Simulation summary

crystal & space group & system & theory & volume per atom [Å^3/atom] & measured \\
\hline
vacancy-ordered double perovskite cesium hexachlorohafnate & - & - & PET-OMat-S (machine-learned potential) & 34.5 & - \\
ordered Cd$_{0.5}$Zn$_{0.5}$Se$_{0.5}$Te$_{0.5}$ & P3m1 & - & LDA & 27.8 & - \\
PbSnPt$_2$ & P-6m2 & - & MS-B86bl & 21.0 & - \\
GaBaGeF & P4/nmm & - & r²SCAN & 22.2 & - \\
Cu2Ga2Se3S & C2 & at 1 GPa & PET-OMat-S+D3(BJ) (machine-learned potential) & 20.5 & - \\
YKFr$_2$Cl$_6$ & Fm-3m & - & r²SCAN+SOC & 35.4 & - \\
ScSbSe3 & P21/m & - & WC & 26.4 & - \\
fcc Ir & Fm-3m & - & vdW-DF-cx & 14.2 & volume = 14.15 Å³/atom (diffraction) \\
LaAgGa2Al & I-4m2 & - & TM & 20.0 & - \\
WTaCN & P-6m2 & - & GGA-PBEsol & 10.5 & - \\
AuCsSe & Cmcm & - & GGA-PBEsol & 35.4 & volume = 35.34 Å³/atom (diffraction) \\
orthorhombic SnAg$_3$ & - & -1.5% uniaxial strain along [010] & HISS & 18.9 & unstrained SnAg3 (Pmmn): volume = 18.49 Å³/atom (diffraction) \\
CuPt-ordered Ga$_{0.5}$Al$_{0.5}$As & - & at 2 GPa & LDA & 21.7 & - \\
MoVTi$_2$N$_2$ & Imm2 & -3% uniaxial strain along [001] & HSE & 11.5 & - \\
HfZrB2 & P4/mmm & - & LDA & 13.7 & - \\
Zn$_4$MoZr & F-43m & +1% biaxial strain in the (111) plane & rMS-RPBEl & 15.2 & - \\